Formula & Space group & Case & Theory & Remark & Volume [Å³ per atom] & experimental value \\
\hline
Mo$_2$Al & I4/mmm & - & EAM (force field) & doubtful: it relaxed to a cell whose proportions differ from the given one's by over 8% & 16.2 & - \\
AlSiS3 & C2/m & - & r2SCAN+D3(BJ) & - & 20.4 & - \\
CuSn$_2$ & Fm$\bar{3}$m & - & OFR2 & - & 21.7 & - \\
NaSr$_2$NSe & P4/mmm & - & LDA & - & 22.7 & - \\
Sc6YGaO12 & R-3 & - & r2SCAN+D3(BJ) & - & 11.9 & - \\
Cd$_3$Zn$_2$Se$_2$Te$_3$ & R3m & biaxially strained by +1.5% in the (0001) plane & PET-OMat-S (machine-learned potential) & - & 31.6 & - \\
MgSc$_3$Co$_2$ & P4/mmm & - & HSE06 & - & 19.0 & - \\
HfTi$_2$WN$_4$ & Pmm2 & - & SevenNet-0 (machine-learned potential) & - & 10.2 & - \\
InAlPSb & R3m & biaxially strained by -2.4% in the (0001) plane & PBEsol & - & 26.1 & - \\
β-hafnium molybdate & C2/c & biaxially strained by -2% in the (001) plane & HSE06 & - & 12.7 & - \\
orthorhombic NiGe & Pnma & - & r²SCAN & - & 13.3 & volume 13.40 Å³/atom (diffraction) \\
Ti$_4$Pt$_4$Ge$_3$Si & Amm2 & - & PET-OMAD-S (machine-learned potential) & - & 17.1 & - \\
LaScIr & P4/nmm & - & vdW-DF2 & - & 25.5 & - \\
cubic manganese hexafluorozirconate & - & biaxially strained by -0.5% in the (001) plane & r²SCAN & - & 17.3 & - \\
Pb$_2$CGe & P6$_3$mc & - & HSE06 & - & 24.7 & - \\
chalcopyrite copper indium sulfide & - & biaxially strained by +1% in the (001) plane & PET-MAD-S 1.6 (machine-learned potential) & - & 21.3 & unstrained CuInS2 (I-42d): volume 21.04 Å³/atom (diffraction) \\